With HSE12s, we obtain for monoclinic Si2S3O (space group C2, No. 5) (under biaxial strain of +2% in the (010) plane) a theoretical smallest valence-to-conduction band gap at the same k-point of 4.559 eV, an elastic strain energy of 4.588 meV/atom and an average in-plane stress (σxx + σyy)/2 (tensile > 0) of 1.731 GPa.
Calculations on trigonal ordered Rb0.5Cs2.5P (space group P3m1, No. 156) with HSE06 yield a theoretical smallest valence-to-conduction band gap at the same k-point of 0.638 eV.
Calculations on cubic SiF4 (space group I-43m, No. 217) with RS-DDH yield a theoretical smallest valence-to-conduction band gap at the same k-point of 15.30 eV.
With vdW-DF-cx, we obtain for tetragonal ZrCl4 (space group I-42m, No. 121) a theoretical smallest valence-to-conduction band gap at the same k-point of 4.272 eV.
Calculations on orthorhombic Sb2Se5 (space group Fdd2, No. 43) with rev-vdW-DF2 yield a theoretical smallest valence-to-conduction band gap at the same k-point of 1.430 eV.
Calculations on orthorhombic ScMgNO (space group Pmma, No. 51) with HSE06 yield a theoretical smallest valence-to-conduction band gap at the same k-point of 3.339 eV.
Calculations on cubic perovskite MgKF3 with HSE06 yield a theoretical smallest valence-to-conduction band gap at the same k-point of 9.764 eV.
With HSE06, we obtain for monoclinic ordered Rb0.5Na0.5IO3 (space group Pm, No. 6) a theoretical smallest valence-to-conduction band gap at the same k-point of 4.064 eV.
Measurements on unstrained CuGaO2 (Pna21) find a band gap of 1.47 eV (powder, diffuse reflectance absorption edge). With TASK, we obtain for delafossite CuGaO2 (space group R-3m) (+1% biaxial strain in the (10-10) plane) a theoretical smallest valence-to-conduction band gap at the same k-point of 2.473 eV.
With MS1, we obtain for rhombohedral ordered Sn0.375Si0.625 (space group R3m, No. 160) (pressurized to 2 GPa) a theoretical smallest valence-to-conduction band gap at the same k-point of 0.618 eV.
With SOGGA11-X, we obtain for Ga6N2PAs3 (space group P3m1) a theoretical smallest valence-to-conduction band gap at the same k-point of 1.018 eV.
Calculations on orthorhombic ordered Cd0.25Zn0.75S0.75Se0.25 (space group Pmm2, No. 25) with HLE17 yield a theoretical smallest valence-to-conduction band gap at the same k-point of 2.511 eV.